First-principles data

trigonal HfSnO [#156]
functional: SCAN+rVV10
volume: 20.1 Å³/atom

trigonal MoNb3C2N2 [#156]
functional: SevenNet-0 (machine-learned potential)
volume: 11.2 Å³/atom

tetragonal RuB [#109]
functional: LDA
volume: 9.9 Å³/atom

cubic NaRa2O6Br [#225]
functional: PET-MAD-S 1.6+D3(BJ) (machine-learned potential)
volume: 14.0 Å³/atom

orthorhombic Rb4HCl3 [#65]
functional: PBEsol
volume: 33.3 Å³/atom

trigonal ordered Sn0.125Si0.875 [#156], [1-100] axis strained uniaxially by -0.8%
functional: PBEsol
volume: 21.5 Å³/atom

tetragonal ordered Mg0.6Zn0.4Se [#119]
functional: MACE-MPA-0 (machine-learned potential)
volume: 25.7 Å³/atom

trigonal RuIr2 [#164]
functional: HSE06
volume: 13.7 Å³/atom

B5P3AsSb [R3m]
functional: PET-MAD-S 1.6 (machine-learned potential)
volume: 13.3 Å³/atom

tetragonal Ge2Si [#141], biaxially strained by +1% in the (110) plane
functional: PBEsol
volume: 22.0 Å³/atom

tetragonal Zr5Ru3 [#123], [110] axis strained uniaxially by -2.25%
functional: HSE06
volume: 18.3 Å³/atom

trigonal AlB2N3 [#156]
functional: r2SCAN
volume: 7.4 Å³/atom

trigonal ordered Cs1.5Na0.5WO4 [#164]
functional: HSE06
volume: 21.3 Å³/atom

orthorhombic ordered MgS0.6Se0.2Te0.2 [#44]
functional: vdW-DF-cx
volume: 25.4 Å³/atom

trigonal ordered Hg0.25Zn0.75S0.25Te0.75 [#156], biaxially strained by +2.4% in the (10-10) plane
functional: PBEsol
volume: 27.9 Å³/atom

pyrophyllite dehydroxylate (Al2Si4O11)
functional: rVV10
volume: 13.2 Å³/atom
measured: volume 13.02 Å³/atom (diffraction)

orthorhombic ordered YSc0.5In0.5N2 [#65], biaxially strained by -2.4% in the (001) plane
functional: PBEsol
volume: 12.7 Å³/atom

tetragonal Ga3Al4As7 [#119]
functional: GFN1-xTB (tight binding)
volume: 22.7 Å³/atom

hexagonal La3AuAl3Si2 [#189]
functional: r2SCAN
volume: 22.7 Å³/atom

rhombohedral BaGeO3 [#148], biaxially strained by -0.5% in the (11-20) plane
functional: rigid-ion Morse (force field)
volume: 13.9 Å³/atom

Cs2TeBr4I2 [I4/mmm]
functional: SCAN
volume: 40.3 Å³/atom

tetragonal Ag5Al [#123], [100] axis strained uniaxially by +1.5%
functional: LDA
volume: 15.9 Å³/atom

PdIn [Pm-3m], -1.6% uniaxial strain along [110]
functional: r2SCAN
volume: 17.4 Å³/atom

Hf3SSe3Te2 [P3m1]
functional: LDA
volume: 24.3 Å³/atom